Computed values

According to LDA+SOC, VSe$_{4}$ (space group #124) has a density of states within about 0.2 eV of the Fermi level of 0.336 states/eV per atom.
At the AM05 level, VCrPt4 (space group Pmmm) (-1.5% uniaxial strain along [010]) shows a density of states within about 0.2 eV of the Fermi level of 0.872 states/eV per atom, a spin polarisation near the Fermi level of 18.07 % and a largest spin moment on one atom of 1.645 μB.
At the HISS level, RuO$_{2}$ (space group #136) shows a density of states within about 0.2 eV of the Fermi level of 0.090 states/eV per atom.
According to r²SCAN+SOC, Mg$_{4}$IrPdGe$_{2}$ (space group #187) has a density of states within about 0.2 eV of the Fermi level of 0.164 states/eV per atom.
According to r²SCAN, TaMoSi$_{2}$C$_{4}$ (space group #156) (at 4 GPa) has a density of states within about 0.2 eV of the Fermi level of 0.391 states/eV per atom.
At the MS-PBEl level, Ta$_{4}$Pt$_{3}$ (space group #191) shows a density of states within about 0.2 eV of the Fermi level of 0.542 states/eV per atom.
At the HSE level, Zr$_{2}$Pd$_{3}$Ag (space group #99) shows a density of states within about 0.2 eV of the Fermi level of 0.278 states/eV per atom.
At the LDA (VWN) level, Zr$_{3}$C$_{2}$ (space group #167) shows a density of states within about 0.2 eV of the Fermi level of 0.596 states/eV per atom.
According to HSE, Sr$_{2}$CuZnN (space group #123) has a density of states within about 0.2 eV of the Fermi level of 0.577 states/eV per atom, a shear modulus (Hill average) of 25.32 GPa, a Young's modulus (Hill average) of 65.57 GPa, an elastic constant C11 of 99.33 GPa, an elastic constant C12 of 20.56 GPa and an elastic constant C13 of 27.87 GPa.
According to HSE, TaZnGe$_{2}$ (space group #123) has a density of states within about 0.2 eV of the Fermi level of 0.347 states/eV per atom and a mean Fermi velocity of 8.625 10⁵ m/s.
At the TM level, TiSnTe$_{4}$ (space group #156) ((0001)-plane biaxial strain: +1.5%, cell clamped out of plane) shows a density of states within about 0.2 eV of the Fermi level of 0.490 states/eV per atom.
In experiments on FeAu (P4/mmm), the ordered moment is 2.5 μB (film, for Fe). According to WC, FeAu (space group #129) has a density of states within about 0.2 eV of the Fermi level of 0.700 states/eV per atom, a mean Fermi velocity of 4.173 10⁵ m/s, a spin polarisation near the Fermi level of -51.48 % and a largest spin moment on one atom of 2.595 μB.
According to GGA-PBEsol, Ga$_{4}$Sb$_{3}$As (space group #156) has a density of states within about 0.2 eV of the Fermi level of 0.039 states/eV per atom.
According to r²SCAN, Sn$_{4}$N (space group #65) has a density of states within about 0.2 eV of the Fermi level of 0.437 states/eV per atom.
At the OFR2 level, CrB-type NbB (under biaxial strain of +1.5% in the (010) plane) shows a density of states within about 0.2 eV of the Fermi level of 0.230 states/eV per atom, a mean Fermi velocity of 5.761 10⁵ m/s, an energy relative to the unstrained cell of 9.423 meV/atom and a mean in-plane stress, positive in tension of 8.942 GPa.
According to DFT-LDA, InAlZn$_{2}$ (space group #123) (in the unit cell of InAlSn$_{2}$) has a density of states within about 0.2 eV of the Fermi level of 0.447 states/eV per atom and a mean Fermi velocity of 10.56 10⁵ m/s.
At the DFT-LDA level, Zr5MoSi4 (space group P4/m) shows a density of states within about 0.2 eV of the Fermi level of 0.460 states/eV per atom.
As measured, unstrained NiFe (alloy, Fm-3m) has an ordered moment of 2.6 μB (for Fe, neutron diffuse scattering). According to HSE03, tetrataenite (NiFe) (under biaxial strain of +1.5% in the (110) plane) has a density of states within about 0.2 eV of the Fermi level of 0.362 states/eV per atom, a spin polarisation near the Fermi level of -38.82 %, a largest spin moment on one atom of 3.429 μB, an energy relative to the unstrained cell of 16.46 meV/atom and a mean in-plane stress, positive in tension of 4.588 GPa.
At the TASK level, Cd$_{4}$SnS$_{5}$ (space group #139) shows a density of states within about 0.2 eV of the Fermi level of 0.063 states/eV per atom.
At the GGA-PBEsol level, Sc$_{3}$Pt$_{2}$Al (space group #71) shows a density of states within about 0.2 eV of the Fermi level of 0.656 states/eV per atom, a shear modulus (Hill average) of 37.56 GPa, a Young's modulus (Hill average) of 101.8 GPa, a Poisson's ratio (Hill average) of 0.355, a longitudinal speed of sound in a polycrystal of 4.492 km/s and a transverse speed of sound in a polycrystal of 2.132 km/s.
At the N12 level, Mg$_{2}$Zn$_{3}$Al (space group #166) (under biaxial strain of +0.8% in the (0001) plane) shows a density of states within about 0.2 eV of the Fermi level of 0.325 states/eV per atom, an energy relative to the unstrained cell of 0.595 meV/atom and a mean in-plane stress, positive in tension of 1.050 GPa.
At the HSE12s level, TaNbAu$_{2}$ (space group #123) (in the unit cell of TaNbPd$_{2}$) shows a density of states within about 0.2 eV of the Fermi level of 0.525 states/eV per atom.
At the GGA-PBEsol level, TaVB$_{4}$ (space group #191) (in the unit cell of ScVB$_{4}$) shows a density of states within about 0.2 eV of the Fermi level of 0.476 states/eV per atom.
At the HSEsol level, ErPtBi (space group F-43m) shows a density of states within about 0.2 eV of the Fermi level of 0.031 states/eV per atom, a spin polarisation near the Fermi level of -8.05 % and a largest spin moment on one atom of 3.020 μB.
At the GGA-PBEsol level, Ru2CoAl3 (space group P4/mmm) shows a density of states within about 0.2 eV of the Fermi level of 0.673 states/eV per atom, a shear modulus (Hill average) of 114.0 GPa, a Young's modulus (Hill average) of 289.2 GPa, an elastic constant C11 of 319.1 GPa, an elastic constant C12 of 148.4 GPa and an elastic constant C13 of 150.5 GPa.
At the HSE level, L12 Pt$_{3}$Al (under biaxial strain of +1.6% in the (110) plane) shows a density of states within about 0.2 eV of the Fermi level of 0.555 states/eV per atom, a mean Fermi velocity of 4.589 10⁵ m/s, an energy relative to the unstrained cell of 8.973 meV/atom and a mean in-plane stress, positive in tension of 6.394 GPa.
According to r²SCAN, V3Mo5 (space group P4/mmm) has a density of states within about 0.2 eV of the Fermi level of 0.559 states/eV per atom.
According to LDA (VWN)+SOC, YCu$_{2}$P$_{2}$ (space group #164) has a density of states within about 0.2 eV of the Fermi level of 0.472 states/eV per atom.
At the mBEEF level, Al2In (space group Pmmn) (on the lattice of Mg2In) shows a density of states within about 0.2 eV of the Fermi level of 0.485 states/eV per atom.
In experiments on CoPt (P4/mmm), the ordered moment is 1.7 μB (for Co, on a powder). At the r²SCAN+SOC level, L10 CoPt (-2.4% strain applied along the [110] axis) shows a density of states within about 0.2 eV of the Fermi level of 0.802 states/eV per atom, a largest spin moment on one atom of 2.178 μB and a largest orbital moment on one atom, in size of 0.081 μB.
According to LDA (VWN), VPtTe$_{4}$ (space group #164) has a density of states within about 0.2 eV of the Fermi level of 0.636 states/eV per atom, a spin polarisation near the Fermi level of 68.23 % and a largest spin moment on one atom of 1.638 μB.
At the HSE level, Zr3Sb (space group Pmmn) shows a density of states within about 0.2 eV of the Fermi level of 0.730 states/eV per atom.